Calculated properties

r2SCAN+U run on HfV₄O₆ in C2, #5 finished: volume = 11.0 A^3/atom
r2SCAN+U run on PtAu₂CrO₆ in Cmmm, #65 finished: volume = 14.1 A^3/atom
r2SCAN+rVV10 run on TaFe₂As₃ in C2/m, #12 finished: volume = 15.6 A^3/atom
DFT-HSE06 run on Ni₂HfO₃(O₂) in Pnnm, #58 finished: volume = 9.8 A^3/atom
DFT-PBEsol run on ZrTi₅Sb₂ in P4̄m2, #115 finished: volume = 17.8 A^3/atom
r2SCAN+U run on Cu₈GeSi₃O₁₆ in P4̄m2, #115 finished: volume = 10.3 A^3/atom
HSE06+D3 run on ScSn₂SbS₆ in P1, #1 finished: volume = 22.2 A^3/atom
DFT-r2SCAN run on SrAg₅Bi₃ in P1, #1 finished: volume = 26.0 A^3/atom
DFT-r2SCAN run on MgFeCo₂ in R3̄m, #166 finished: volume = 13.4 A^3/atom
r2SCAN+rVV10 run on V2TeSe3 in Pm finished: volume = 21.9 A^3/atom
r2SCAN+rVV10 run on Zn₃Sb₂As₄ in P2₁, #4 finished: volume = 24.8 A^3/atom
DFT-r2SCAN run on Fe12ThO20 in F23 finished: volume = 14.5 A^3/atom
DFT-r2SCAN run on LiTiO₂ in Pmc2₁, #26 finished: volume = 9.1 A^3/atom
DFT-r2SCAN run on Ti₅V₂N₈ in I4/mmm, #139 finished: volume = 9.7 A^3/atom
DFT-r2SCAN run on Sr₂TaP₂ in P4₂/mnm, #136 finished: volume = 27.0 A^3/atom
DFT-r2SCAN run on Ti₃MnFe₄Co₄AlSi₃ in Fm3̄m, #225 finished: volume = 11.4 A^3/atom
r2SCAN+rVV10 run on CdOI2 in P-1 finished: volume = 27.9 A^3/atom
DFT-r2SCAN run on ScGa₂N₃ in Pmn2₁, #31 finished: volume = 11.6 A^3/atom
DFT-r2SCAN run on FeGa in P6₃/mmc, #194 finished: volume = 13.2 A^3/atom [measured: FeGa (R-3m): volume = 13.33 Å³/atom (diffraction)]
r2SCAN+U run on Ga2GeO5 in P-1 finished: volume = 10.6 A^3/atom
r2SCAN+rVV10 run on WN₂O₇ in P1̄, #2 finished: volume = 13.0 A^3/atom
r2SCAN+rVV10 run on Bi₂Ge₂Se₅ in P3̄m1, #164 finished: volume = 26.6 A^3/atom
r2SCAN+rVV10 run on IrO(AsO4) in P1 finished: volume = 13.2 A^3/atom
vdW-DF-cx run on KSbTeSe in P2₁/m, #11 finished: volume = 32.7 A^3/atom
DFT-r2SCAN run on SrBi₂NiSe₅ in P3, #143 finished: volume = 28.4 A^3/atom
DFT-r2SCAN run on CaSi₂Sb in P2₁/m, #11 finished: volume = 26.1 A^3/atom
DFT-r2SCAN run on LaPO₄ in P2₁3, #198 finished: volume = 13.6 A^3/atom [measured: LaPO4 (P21/c): volume = 12.79 Å³/atom (diffraction)]
r2SCAN+U run on CrRuO₄ in P2/c, #13 finished: volume = 10.1 A^3/atom
DFT-r2SCAN run on Mo₃GaC₂ in Pmm2, #25 finished: volume = 12.1 A^3/atom
DFT-HSE06 run on Ca₂MgZnAs₂Cl₂ in P3m1, #156 finished: volume = 26.3 A^3/atom
r2SCAN+rVV10 run on Zn3AlSb3 in P-4m2 finished: volume = 25.9 A^3/atom
r2SCAN+U run on CuAl₂O₄ in I4₁/amd, #141 finished: volume = 9.3 A^3/atom [measured: CuAl2O4 (Fd-3m): volume = 9.33 Å³/atom (diffraction)]